Calculated properties

## GeS in R3m, sheet, 1 layer
LDA results
calculated band gap: 2.44 eV
experimental value: GeS (Pnma): band gap 1.6 eV (nanostructure, 60 layers, absorption edge)

## ordered TiSe0.5S0.5 in Imm2, (1 0 0) surface plane, slab thickness = 8.2 Å
PBEsol results
mean distance to the nearest neighbour: 2.456 Å
distance between the film's outermost nuclei: 7.318 Å
shortest distance between two atoms: 2.396 Å